Formula; Space group; Case; experiment; Functional; Mean atomic volume [A^3/atom]
TeSeO4; P42/m; -; TeSeO4 (P1): volume = 15.14 Å³/atom (diffraction); DFT (r2SCAN); 15.8
BiFeS; P21/c; no spin; -; DFT (r2SCAN); 17.7
rock-salt SnSb; Fm-3m; -; volume = 28.79 Å³/atom (diffraction); vdW-DF-cx; 28.4
TlPb6S7; R-3; -; -; DFT (PBEsol); 25.4
Rb2ZrBr2Cl4; I4/m; -; -; r2SCAN+rVV10; 30.1
beta-Mg2P2O7; -; -; volume = 10.69 Å³/atom (diffraction); r2SCAN+rVV10; 10.6
cubic Laves phase SrPd2; Fd-3m; -; volume = 19.77 Å³/atom (diffraction); DFT (r2SCAN); 20.2
MgCd(CO3)2; P-1; -; MgCd(CO3)2 (R-3): volume = 10.30 Å³/atom (diffraction); DFT (r2SCAN); 10.4
Ra3BaPt2; P-3m1; -; -; DFT (r2SCAN); 48.6
Cs2KNaTe2; Cmcm; -; -; DFT (r2SCAN); 47.4
YGe3; Cmcm; -; -; r2SCAN+rVV10; 20.8
CsKMg2F6; P6_3/mmc; -; -; DFT (r2SCAN); 14.8